{"compound": "CdZn3O4", "space_group": "P-4m2", "method": "HSE", "calculated smallest direct band-gap energy E_g,dir [eV]": 1.70, "mass per unit volume [g/cm3]": 5.99, "energy relative to competing phases [meV atom⁻¹]": 32, "measured": "CdZn3O4 (alloy, P63mc): band gap 2.46 eV (film, near-band-edge luminescence)"}
{"compound": "HfFeTe", "space_group": "F-43m, cubic", "method": "HSE", "calculated smallest direct band-gap energy E_g,dir [eV]": 2.36}
{"compound": "monoclinic RuP4", "method": "HSE", "calculated smallest direct band-gap energy E_g,dir [eV]": 1.61, "measured": "band gap 0.38 eV (r, CdP4 type, powder, 300 to 500 K, thermal gap, twice the resistivity activation energy, resistivity vs temperature)"}
{"compound": "PtPd2K3Cs3C6", "space_group": "Cm, monoclinic", "method": "HSE", "calculated smallest direct band-gap energy E_g,dir [eV]": 2.24, "calculated E_g^SOC [eV]": 2.06}
{"compound": "Pt4Ge3Sb2Te3", "space_group": "R3, rhombohedral", "method": "HSE", "calculated smallest direct band-gap energy E_g,dir [eV]": 0.62}
{"compound": "LiCuB3N3I2", "space_group": "P2", "method": "HSE", "calculated smallest direct band-gap energy E_g,dir [eV]": 4.10, "calculated E_g^SOC [eV]": 3.89}
{"compound": "B6TeO12", "space_group": "P6, hexagonal", "method": "HSE", "calculated smallest direct band-gap energy E_g,dir [eV]": 5.77, "calculated E_g^SOC [eV]": 5.70, "mass per unit volume [g/cm3]": 4.07, "energy relative to competing phases [meV atom⁻¹]": 111}
{"compound": "KSbSe2", "space_group": "Cc, monoclinic", "method": "HSE", "calculated smallest direct band-gap energy E_g,dir [eV]": 2.12, "calculated E_g^SOC [eV]": 1.96}
{"compound": "TiBeO3", "space_group": "R-3c, rhombohedral", "method": "HSE", "calculated smallest direct band-gap energy E_g,dir [eV]": 4.16}
{"compound": "MgK2H4", "space_group": "I4/mmm, tetragonal", "method": "HSE", "calculated smallest direct band-gap energy E_g,dir [eV]": 4.96}
{"compound": "BiLa2NaSeS", "space_group": "P-3m1, trigonal", "method": "HSE", "calculated smallest direct band-gap energy E_g,dir [eV]": 1.30}
{"compound": "V2PbBaO7", "space_group": "P2_1/c, monoclinic", "method": "HSE", "calculated smallest direct band-gap energy E_g,dir [eV]": 4.39}